Computed values

With r2SCAN+rVV10, we obtain for NH4Sn(HPO4)F (Pnma) a dE_g/dP of -46.7 meV/GPa, a calculated band gap volume deformation potential of 1.39 eV, a calculated change in the smallest direct energy gap per unit volumetric strain of 1.77 eV and an incompressibility K of 29.8 GPa.

With r²SCAN, we obtain for NaGdO2 (I41/amd) a dE_g/dP of 82.8 meV/GPa, a calculated band gap volume deformation potential of -7.40 eV, a calculated change in the smallest direct energy gap per unit volumetric strain of -6.84 eV, a d(log moment)/d(log volume) of 0.03 and an incompressibility K of 89.4 GPa.

With r²SCAN, we obtain for KYb(BH4)4 (C2/c) a dE_g/dP of -27.2 meV/GPa, a calculated band gap volume deformation potential of 0.16 eV, a calculated change in the smallest direct energy gap per unit volumetric strain of 0.13 eV and an incompressibility K of 5.9 GPa.

Calculations on 2H-YCuO2 with r²SCAN yield a dE_g/dP of 2.1 meV/GPa, a calculated band gap volume deformation potential of -0.26 eV, a calculated change in the smallest direct energy gap per unit volumetric strain of -0.15 eV and an incompressibility K of 124 GPa.

With r²SCAN, we obtain for weberite-type La3TaO7 (Cmcm) a dE_g/dP of -16.7 meV/GPa, a calculated band gap volume deformation potential of 2.10 eV, a calculated change in the smallest direct energy gap per unit volumetric strain of 2.16 eV and an incompressibility K of 125 GPa.

Calculations on NaZnPO4 (P21/c) with r²SCAN yield a dE_g/dP of 53.6 meV/GPa, a calculated band gap volume deformation potential of -2.73 eV, a calculated change in the smallest direct energy gap per unit volumetric strain of -3.03 eV and an incompressibility K of 51.0 GPa.

Calculations on MnF3 (C2/c) with r2SCAN+U yield a dE_g/dP of 128 meV/GPa, a calculated band gap volume deformation potential of -2.64 eV, a calculated change in the smallest direct energy gap per unit volumetric strain of -2.35 eV, a d(log moment)/d(log volume) of 0.02 and an incompressibility K of 20.6 GPa.

With r2SCAN+rVV10, we obtain for C6H16Cl6N4O4Re (P-1) a dE_g/dP of -36.9 meV/GPa, a calculated band gap volume deformation potential of 0.63 eV, a calculated change in the smallest direct energy gap per unit volumetric strain of -1.56 eV, a d(log moment)/d(log volume) of 0.02 and an incompressibility K of 17.2 GPa.

With r2SCAN+rVV10, we obtain for BaSrMgAsP (Cmc2_1) a dE_g/dP of -22.1 meV/GPa, a calculated band gap volume deformation potential of 0.95 eV, a calculated change in the smallest direct energy gap per unit volumetric strain of 1.54 eV and an incompressibility K of 43.1 GPa.

Calculations on C6H22N4O16P4Zn4 (P-1) with r2SCAN+rVV10 yield a dE_g/dP of 79.3 meV/GPa, a calculated band gap volume deformation potential of -3.56 eV, a calculated change in the smallest direct energy gap per unit volumetric strain of -3.67 eV and an incompressibility K of 44.9 GPa.

Calculations on C2H7GdO8S (P-1) with r2SCAN+rVV10 yield a dE_g/dP of 78.3 meV/GPa, a calculated band gap volume deformation potential of -4.05 eV, a calculated change in the smallest direct energy gap per unit volumetric strain of -4.60 eV, a d(log moment)/d(log volume) of 0.00 and an incompressibility K of 51.8 GPa.

With r2SCAN+U, we obtain for YCo4Au3O12 (Im-3) a dE_g/dP of 4.8 meV/GPa, a calculated band gap volume deformation potential of -1.13 eV, a calculated change in the smallest direct energy gap per unit volumetric strain of -0.99 eV and an incompressibility K of 238 GPa.

With r²SCAN, we obtain for CaZr4N6 (Cmcm) a dE_g/dP of -12.3 meV/GPa, a calculated band gap volume deformation potential of 2.26 eV, a calculated change in the smallest direct energy gap per unit volumetric strain of 2.42 eV and an incompressibility K of 183 GPa.

Calculations on CaLaTi2O6 (Pc) with r2SCAN+U yield a dE_g/dP of -23.6 meV/GPa, a calculated band gap volume deformation potential of 4.25 eV, a calculated change in the smallest direct energy gap per unit volumetric strain of 2.16 eV, a d(log moment)/d(log volume) of 0.06 and an incompressibility K of 180 GPa.

Calculations on Ca2V3O8 (P63) with r2SCAN+U yield a dE_g/dP of -5.1 meV/GPa, a calculated band gap volume deformation potential of 0.62 eV, a calculated change in the smallest direct energy gap per unit volumetric strain of 0.69 eV, a d(log moment)/d(log volume) of 0.40 and an incompressibility K of 123 GPa.

With r2SCAN+rVV10, we obtain for KDyS2 (R-3m) (remark: 4f levels left out) a dE_g/dP of -45.4 meV/GPa, a calculated band gap volume deformation potential of 2.27 eV, a calculated change in the smallest direct energy gap per unit volumetric strain of 2.29 eV and an incompressibility K of 50.1 GPa.

With r2SCAN+rVV10, we obtain for C14H14N2NiO5S2 (P-1) a dE_g/dP of -47.3 meV/GPa, a calculated band gap volume deformation potential of 0.66 eV, a calculated change in the smallest direct energy gap per unit volumetric strain of 0.56 eV, a d(log moment)/d(log volume) of 0.01 and an incompressibility K of 13.9 GPa.

Calculations on VIrZn2 (F-43m) with r²SCAN yield a dE_g/dP of -2.1 meV/GPa, a calculated band gap volume deformation potential of 0.43 eV, a calculated change in the smallest direct energy gap per unit volumetric strain of -1.06 eV and an incompressibility K of 200 GPa.

With r2SCAN+rVV10, we obtain for CaI2 (P-3m1) a dE_g/dP of -252 meV/GPa, a calculated band gap volume deformation potential of 3.41 eV, a calculated change in the smallest direct energy gap per unit volumetric strain of 1.12 eV and an incompressibility K of 13.5 GPa.

Calculations on Ac2O3 (P-3m1) with r²SCAN yield a dE_g/dP of 46.3 meV/GPa, a calculated band gap volume deformation potential of -4.73 eV and an incompressibility K of 102 GPa.

With r²SCAN, we obtain for K(H3PO4)(H2PO4) (P2_1/c) a dE_g/dP of 180 meV/GPa, a calculated band gap volume deformation potential of -3.23 eV and an incompressibility K of 17.9 GPa.

With r²SCAN, we obtain for andalusite (Al2SiO5) a dE_g/dP of 24.6 meV/GPa, a calculated band gap volume deformation potential of -3.82 eV, a calculated change in the smallest direct energy gap per unit volumetric strain of -3.82 eV and an incompressibility K of 156 GPa. As measured, Al2SiO5 (Pnnm) has a bulk modulus of 151 GPa (single crystal, single-crystal X-ray diffraction to 3.7 GPa).

With r²SCAN, we obtain for AgSO4 (P-1) a dE_g/dP of 14.5 meV/GPa, a calculated band gap volume deformation potential of -0.37 eV, a calculated change in the smallest direct energy gap per unit volumetric strain of -0.46 eV, a d(log moment)/d(log volume) of -0.10 and an incompressibility K of 25.2 GPa.

Calculations on LiSnI3 (Cmc21) with r2SCAN+rVV10 yield a dE_g/dP of -107 meV/GPa, a calculated band gap volume deformation potential of 1.49 eV, a calculated change in the smallest direct energy gap per unit volumetric strain of 2.03 eV and an incompressibility K of 14.0 GPa.

With r2SCAN+rVV10, we obtain for ZnIn2S4 (P63mc) a dE_g/dP of 71.5 meV/GPa, a calculated band gap volume deformation potential of -3.53 eV, a calculated change in the smallest direct energy gap per unit volumetric strain of -3.53 eV and an incompressibility K of 49.4 GPa.

Calculations on C9H10AgNO3 (P21) with r2SCAN+rVV10 yield a dE_g/dP of -222 meV/GPa, a calculated band gap volume deformation potential of 3.33 eV, a calculated change in the smallest direct energy gap per unit volumetric strain of 2.53 eV and an incompressibility K of 15.0 GPa.

With r²SCAN, we obtain for P2Te2O9 (Cc) a dE_g/dP of 82.3 meV/GPa, a calculated band gap volume deformation potential of -4.65 eV, a calculated change in the smallest direct energy gap per unit volumetric strain of -4.40 eV and an incompressibility K of 56.5 GPa.

With r2SCAN+rVV10, we obtain for C12H16N4Na (C2/c) a dE_g/dP of -26.5 meV/GPa, a calculated band gap volume deformation potential of 0.28 eV, a calculated change in the smallest direct energy gap per unit volumetric strain of 0.35 eV and an incompressibility K of 10.7 GPa.

With r2SCAN+U, we obtain for spinel ZnCr2O4 a dE_g/dP of 7.6 meV/GPa, a calculated band gap volume deformation potential of -1.51 eV, a calculated change in the smallest direct energy gap per unit volumetric strain of -1.51 eV, a d(log moment)/d(log volume) of 0.22 and an incompressibility K of 199 GPa. Measurements on it find a bulk modulus of 183.1 GPa (spinel).

Calculations on BaAg2SiSeS3 (Cm) with r²SCAN yield a dE_g/dP of -12.2 meV/GPa, a calculated band gap volume deformation potential of 0.59 eV, a calculated change in the smallest direct energy gap per unit volumetric strain of 3.59 eV and an incompressibility K of 48.1 GPa.

Calculations on HfZr2Ni4Bi2Sb2 (I-42m) with r²SCAN yield a dE_g/dP of -0.7 meV/GPa, a calculated band gap volume deformation potential of 0.08 eV, a calculated change in the smallest direct energy gap per unit volumetric strain of -0.11 eV and an incompressibility K of 113 GPa.

With r²SCAN, we obtain for CsCu5Se3 (Pmma) a dE_g/dP of -9.3 meV/GPa, a calculated band gap volume deformation potential of 0.31 eV, a calculated change in the smallest direct energy gap per unit volumetric strain of -0.02 eV and an incompressibility K of 33.2 GPa.